First-principles data

crystal & symmetry & case & functional & remark & result & experiment \\
\hline
Fe$_3$Co$_2$Ni (100) & Cmmm, orthorhombic & film 3.8 angstroms in thickness & PBE & doubtful: it includes the strain energy of another functional's geometry & specific surface energy 2.5 J/m^2 & - \\
Sn$_2$S$_3$Te & Ima2, orthorhombic & N$_\text{S}$ center (site 1 of 2), substituted fraction x = 1/12 & r2SCAN & doubtful & ΔE$_{sub}$ 2.4 eV & - \\
pyrite-type magnesium ditelluride & - & - & HSE06 & - & calculated minimum direct band gap 1.869 eV & - \\
WMo$_2$ (001) & Fmmm, orthorhombic & film 6.7 angstroms in thickness & rev-vdW-DF2 & - & work function Φ 4.8 eV & - \\
In4O3Te3 & Cm & (010) surface, 8.3 Å film & PBEsol & - & mean NN distance 2.309 angstrom; film thickness t from the outermost nuclear positions 8.432 angstrom; shortest interatomic distance 2.038 angstrom & - \\
V$_2$RhCoGe$_2$ (100) & Pmn2$_1$, orthorhombic & film 7.4 angstroms in thickness & PBE & - & density of states within about 0.2 eV of the Fermi energy 0.970 states/eV per atom & - \\
ZrSeTe & P3m1, trigonal & - & PET-MAD-S 1.6 (machine-learned potential) & doubtful: it includes the strain energy of another functional's geometry & enthalpy of formation -1.3 eV/atom & - \\
cadmium(II) chloride & R-3m, rhombohedral & atomically thin sheet, N = 2 layers & HSE06 & - & calculated minimum direct band gap 5.223 eV & bulk CdCl2 (R-3m): band gap 6.4 eV (single crystal, near-normal-incidence reflectance) \\
TiCoNi$_2$Si$_2$ & Pmc2$_1$, orthorhombic & - & LDA & - & average volume per atom 12 A^3/atom & - \\
α-cristobalite silicon dioxide & P4$_1$2$_1$2, tetragonal & B$_\text{Si}$ center, substituted fraction x = 1/8 & PBE & doubtful: it includes the strain energy of another functional's geometry & ΔE$_{sub}$ 3.8 eV & - \\
ScPb$_2$TaO$_6$ & Amm2, orthorhombic & Sb$_\text{Pb}$ center, substituted fraction x = 1/6 & r2SCAN & - & calculated widest gap in the density of states around E$_F$ 2.794 eV; calculated gap between the highest occupied and lowest unoccupied levels 0.000 eV & - \\
SiSn & Amm2 & (010) surface, 8.4 Å film, hydrogen-capped & PBEsol & - & calculated minimum direct band gap 1.070 eV & - \\